First-principles data

We ran r2SCAN+D3(BJ) on a two-dimensional crystal of Ga5InSSe5 (Cm) (2 layers thick) (remark: doubtful) and found that its CBM depth below vacuum is 3.68 eV.
As measured, MgCr2O4 (Fd-3m) has a band gap of 2.98 eV (nanostructure). As measured, MgCr2O4 (I41/amd) has an ordered moment of 1.94 μB (for Cr, neutron diffraction). When CaTi2O4-type magnesium chromite is calculated with hybrid DFT (HSE06) (remark: not the ground state), the calculated largest energy gap near the Fermi level is 3.297 eV, the calculated E_LUMO − E_HOMO is 3.297 eV and the maximum local spin moment is 2.582 Bohr magnetons.
When Co_Pd (14-fold site) in MgP2Pd5Y (P4/mmm) (substitution level 1/20) is calculated with hybrid DFT (HSE06), the density of states N(E) averaged over approximately EF ± 0.4 eV is 0.222 states/eV per atom, the spin polarization near the Fermi level is -0.66 %, the total spin magnetic moment of the cell is 1.951 Bohr magnetons and the maximum local spin moment is 2.092 Bohr magnetons.
When the (110) surface of PbSn2SSe2 (I4/mmm) (5.9 Å film) is calculated with hybrid DFT (HSE06), the calculated smallest valence-to-conduction band gap at the same k-point is 1.351 eV.
Experimentally, bulk Mg2SiO4 (Pnma) has an optical gap of 8.4 eV (optical absorption and reflectivity). We ran hybrid DFT (HSE06) on the (010) face of magnesium orthosilicate (Mg2SiO4) (Fddd) (9.3 Å thin film) and found that its calculated smallest valence-to-conduction band gap at the same k-point is 5.507 eV.
We ran DFT (r2SCAN) on CoNiZr2 (P2_1/m) and found that its density of states N(E) averaged over approximately EF ± 0.2 eV is 0.814 states/eV per atom.
When a (11-20) surface slab of Ag5Al (roughly 9 Å in thickness, a {110} face of the cubic parent, outermost silver substituted with cadmium) is calculated with DFT-PBEsol, the work function Φ is 4.11 eV.
When Br8NiPtTl4 (I4/mmm) is calculated with hybrid DFT (HSE06), the reciprocal of the direction-averaged inverse hole effective mass is 0.577 m_0 and the mixing enthalpy with respect to P4/mmm Tl2PtBr4 and P4/mmm Tl2NiBr4 is -0.874 meV atom⁻¹.
When RhRu2Ta (P4/mmm) is calculated with rev-vdW-DF2, the density of states N(E) averaged over approximately EF ± 0.4 eV is 0.957 states/eV per atom.
When AlGa5Mg6 (Immm) is calculated with DFT-PBEsol, the bulk modulus K is 53 GPa.
When Ga_In in Cu2InMnSe4 (I-42m) (substitution level 1/4) is calculated with PBEsol+DMFT, the largest long-lived d-shell local moment in the paramagnetic state is 4.220 Bohr magnetons and the largest unscreened (instantaneous) d-shell local moment is 4.300 Bohr magnetons.
When the (100) face of FeNi3Pt4 (I4/mmm) (3.8 Å thin film) is calculated with EAM (force field), the surface energy σ is 2.62 J/m^2.
We ran rVV10 on Hf2PSe2 (R-3m) and found that its volume per atom is 22.5 Å³/atom.
When the (010) face of In3IrRh2 (Cmmm) (13.1 Å thin film) is calculated with hybrid DFT (HSE06), the calculated band gap is 0.00 eV.
When Au2In3P5 (C2/m) is calculated with DFT (r2SCAN), the density is 7.656 g/cm3, the average nearest-neighbor distance is 2.601 Å, the a-axis length is 12.51 Å, the b-axis length is 3.803 Å, the c-axis length is 9.317 Å and the β (conventional cell) is 119.0 degrees.
We ran v2-sregTM on the (100) face of CuPt2 (Pnma) (7.6 Å thin film) and found that its work function Φ is 5.39 eV.
We ran hybrid DFT (HSE06) on YNiGe (Pnma) and found that its density of states N(E) averaged over approximately EF ± 0.4 eV is 0.422 states/eV per atom.
When Fe_Ge in α-germanium selenide (substitution level 1/16) is calculated with SevenNet-0 (machine-learned potential) (remark: doubtful: it includes the strain energy of another functional's geometry), the ΔE_sub is 1.35 eV.
We ran hybrid DFT (HSE06) on Vac_Br⁰ (15-fold site) in Br2H12Sr7 (P-6) (63-atom host supercell) and found that its average outward displacement of the defect's nearest neighbors is -0.031 Å and its maximum change in position of a host atom is 0.049 Å.
When AlAu3Pd (C2/m) is calculated with EAM (force field), the volume per atom is 16.5 Å³/atom.
When Co2Sc3Zn (P4/mmm) is calculated with mBEEF (remark: doubtful: it includes the strain energy of another functional's geometry), the formation enthalpy is -0.37 eV per atom.
When the (001) face of tetragonal iron disilicide (5.1 Å thin film) is calculated with TM, the density of states N(E) averaged over approximately EF ± 0.2 eV is 0.501 states/eV per atom.
We ran hybrid DFT (HSE06) on InNiF6 (R-3) and found that its maximum local spin moment is 0.914 Bohr magnetons.
When the (11-20) face of CHf2Zn (R-3m) (9.7 Å thin film) is calculated with hybrid DFT (HSE06) (remark: doubtful: it includes the strain energy of another functional's geometry), the surface energy σ is 2.44 J/m^2.